Calculated properties

ZrHfSr₂O₆ [P4/m], in the Sr₂HfTiO₆ lattice | r2SCANh | calculated smallest direct gap 5.102 eV
SnTiPb₂O₆ [Pmm2] | r²SCAN | formation energy -2.08 eV per atom
lanthanum aluminium oxide [I4/mcm] | r²SCAN | volume 10.9 Å³ per atom [measured: LaAlO3 (Pm-3m): volume = 11.11 Å³/atom (diffraction)]
CoZn3 [P42/mnm] | WC | calculated band gap 0.00 eV
InGaN₂ [R-3m], -3.6% isotropic strain within the (0001) plane | GGA-PBEsol | lattice constant a 3.025 Å | lattice constant c 15.72 Å | density 8.499 g/cm³ | mean distance to the nearest neighbour 2.146 Å | shortest distance from In to its first shell of neighbours 2.265 Å | longest distance from In to its first shell of neighbours 2.265 Å
CdPbTe₂ [P3m1] | DFT-LDA | mean electron effective mass 0.29 electron masses
SnNi₂Pt [Fm-3m] | GGA-PBE | volume 14.3 Å³ per atom
GeTiO₃, isolated sheet | r2SCAN+rVV10 | mean electron effective mass 5.51 electron masses
Ti₃GeO₈ [Cm], -1.5% isotropic strain within the (100) plane | GGA-PBEsol | energy relative to the unstrained cell 4.573 meV/atom | mean in-plane stress, positive in tension -4.247 GPa
In₂PCl [P-6m2] | HSE03 | calculated smallest direct gap 1.128 eV
ScHf2Nb [Pmm2] | GGA-PBEsol | volume 20.8 Å³ per atom
B1 zinc monoxide | rigid-ion Morse (force field) | shear modulus (Hill average) 114.2 GPa | Young's modulus (Hill average) 285.7 GPa | elastic constant C11 326.5 GPa | elastic constant C12 123.6 GPa | elastic constant C44 123.6 GPa | Poisson's ratio (Hill average) 0.251 [measured: ZnO (P63mc): Young's modulus = 127 GPa (ceramic, 298 K, extrapolated to zero porosity), Poisson's ratio = 0.358 (single crystal); ZnO (wurtzite, P63mc): shear modulus = 46 GPa (Voigt average from measured single-crystal stiffnesses)]